Calculated properties

## Ag6AsPS8 (space group Pm), uniaxial strain ε = -1.6% along [100]
HSE results
theoretical smallest direct gap: 1.842 eV
energy relative to the unstrained cell: 1.032 meV/atom
uniaxial stress, positive in tension: -0.903 GPa

## BiO2 (space group C2/c)
HISS results
theoretical smallest direct gap: 3.317 eV
experiment: optical gap = 2.0 eV (monoclinic, powder, UV-Vis diffuse reflectance)

## ordered Ga0.25Al0.75N (space group R3m)
HSE results
theoretical smallest direct gap: 4.455 eV
experiment: Ga0.25Al0.75N (alloy, P63mc): band gap = 5.2 eV (film, doped, 295 K, photoluminescence)

## KInCl3 (space group R3)
AK13 results
theoretical smallest direct gap: 3.126 eV

## ZrSn3S7Se (space group P3m1), +1.12% shear, axes [11-20] and [1-100]
r2SCAN50 results
theoretical smallest direct gap: 4.379 eV

## CsRb3S2 (space group P-4m2)
HSE results
theoretical smallest direct gap: 2.884 eV

## ordered AgAlSe0.5S1.5 (space group C2)
optB88-vdW results
theoretical smallest direct gap: 1.708 eV

## Na2PbCdCl6 (space group R3), +1.5% uniaxial strain along [1-100]
HSE12 results
theoretical smallest direct gap: 5.138 eV